Computed values

## Mn2FeCo (space group P4/mmm, #123)
MEAM (force field) results
wavenumber of the lowest-lying optical phonon at the Brillouin zone centre (negative if imaginary): 100.2 cm⁻¹

## 2H-WSe2 (space group P63/mmc), at 3 GPa
PBE+D3(BJ) results
wavenumber of the lowest-lying optical phonon at the Brillouin zone centre (negative if imaginary): 34.38 cm⁻¹
average electronic part of the relative permittivity: 13.90

## ordered AlP0.75As0.25 (space group Cm, #8)
GFN1-xTB (tight binding) results
wavenumber of the lowest-lying optical phonon at the Brillouin zone centre (negative if imaginary): 72.76 cm⁻¹

## HfZrO4 (space group P-4m2)
PBEsol results
wavenumber of the lowest-lying optical phonon at the Brillouin zone centre (negative if imaginary): 98.25 cm⁻¹
average electronic part of the relative permittivity: 5.365
static refractive index n(0) averaged over directions: 2.316
n_e − n_o: -0.115

## LaYAl2O6 (space group R32, #155), +3.6% strain along [11-20], no Poisson relaxation
r2SCAN+D3(BJ) results
remark: doubtful: the cells may differ in a second way, such as a distortion that only some of them made, so their differences needn't come from the stated change
wavenumber of the lowest-lying optical phonon at the Brillouin zone centre (negative if imaginary): -76.88 cm⁻¹
average electronic part of the relative permittivity: 4.146

## HfNbO4 (space group Cmmm)
MACE-MPA-0 (machine-learned potential) results
wavenumber of the lowest-lying optical phonon at the Brillouin zone centre (negative if imaginary): 63.29 cm⁻¹

## CsCl-type MgPd (space group Pm-3m), +3% uniaxial strain along [001]
EAM (force field) results
wavenumber of the lowest-lying optical phonon at the Brillouin zone centre (negative if imaginary): 273.5 cm⁻¹

## ordered Ta0.375Nb0.625C (space group P3m1, #156)
PET-OMat-S (machine-learned potential) results
wavenumber of the lowest-lying optical phonon at the Brillouin zone centre (negative if imaginary): 31.88 cm⁻¹

## ZrS2, two-dimensional crystal, +1.5% uniaxial strain along the shortest lattice vector, other dimensions fixed
LDA results
wavenumber of the lowest-lying optical phonon at the Brillouin zone centre (negative if imaginary): 162.3 cm⁻¹

## CuCl (space group P4/nmm)
PET-MAD-S 1.6+D3(BJ) (machine-learned potential) results
wavenumber of the lowest-lying optical phonon at the Brillouin zone centre (negative if imaginary): 20.15 cm⁻¹

## ordered Sn0.5Si0.5O2 (space group Cmmm, #65), (100)-plane biaxial strain: -4.5%, cell clamped out of plane
MACE-MPA-0 (machine-learned potential) results
wavenumber of the lowest-lying optical phonon at the Brillouin zone centre (negative if imaginary): 76.60 cm⁻¹

## cristobalite-type BPO4 (space group I-4, #82), +1.6% (001) biaxial strain
PBEsol results
wavenumber of the lowest-lying optical phonon at the Brillouin zone centre (negative if imaginary): 214.1 cm⁻¹
average electronic part of the relative permittivity: 2.603
static refractive index n(0) averaged over directions: 1.613
n_e − n_o: -0.001
experiment: unstrained BPO4 (I-4): size of the birefringence 0.0056 (at 589 nm); unstrained BPO4 (high-cristobalite type, I-4): refractive index 1.597 (at 589 nm, mean index); unstrained BPO4 (tetragonal I-4): electronic permittivity 2.7 (single crystal, in the basal plane, 300 K, FTIR reflectivity)

## B3BiAsSb (space group P3m1)
PET-OMat-S (machine-learned potential) results
wavenumber of the lowest-lying optical phonon at the Brillouin zone centre (negative if imaginary): 68.80 cm⁻¹

## Cu2GePSb (space group P4mm, #99)
PET-MAD-S 1.6 (machine-learned potential) results
wavenumber of the lowest-lying optical phonon at the Brillouin zone centre (negative if imaginary): 33.63 cm⁻¹

## YAlN2 (space group R3m)
PBE results
wavenumber of the lowest-lying optical phonon at the Brillouin zone centre (negative if imaginary): 134.9 cm⁻¹

## ordered In0.5Ga0.5Sb0.25As0.75 (space group Pm, #6)
PET-OMat-S (machine-learned potential) results
wavenumber of the lowest-lying optical phonon at the Brillouin zone centre (negative if imaginary): 39.08 cm⁻¹

## cubic SrTiO3 (space group Pm-3m, #221), -1.5% [001] uniaxial strain
PET-OMat-S (machine-learned potential) results
wavenumber of the lowest-lying optical phonon at the Brillouin zone centre (negative if imaginary): -148.2 cm⁻¹

## MoCoIr (space group Imma)
SevenNet-l3i5 (machine-learned potential) results
wavenumber of the lowest-lying optical phonon at the Brillouin zone centre (negative if imaginary): -96.32 cm⁻¹

## ordered Sc0.25Ga0.5Al0.25N (space group P3m1, #156), pressure: 8 GPa
PBE results
wavenumber of the lowest-lying optical phonon at the Brillouin zone centre (negative if imaginary): 90.65 cm⁻¹
average electronic part of the relative permittivity: 5.822

## YSc2Al3N6 (space group C2/m, #12)
PBEsol results
wavenumber of the lowest-lying optical phonon at the Brillouin zone centre (negative if imaginary): -200.7 cm⁻¹

## Nb3MoS7Se (space group P3m1, #156)
GFN1-xTB (tight binding) results
remark: doubtful: it relaxed to a cell whose proportions differ from the given one's by over 8%
wavenumber of the lowest-lying optical phonon at the Brillouin zone centre (negative if imaginary): -34.51 cm⁻¹

## β-Sn3N4, +2% (0001) biaxial strain
PBEsol results
wavenumber of the lowest-lying optical phonon at the Brillouin zone centre (negative if imaginary): 56.03 cm⁻¹

## PtPdSi (space group I-4m2, #119)
PET-OMat-S (machine-learned potential) results
remark: doubtful
wavenumber of the lowest-lying optical phonon at the Brillouin zone centre (negative if imaginary): 169.6 cm⁻¹

## HfZr4Se10 (space group R-3m)
MACE-MPA-0 (machine-learned potential) results
wavenumber of the lowest-lying optical phonon at the Brillouin zone centre (negative if imaginary): 29.92 cm⁻¹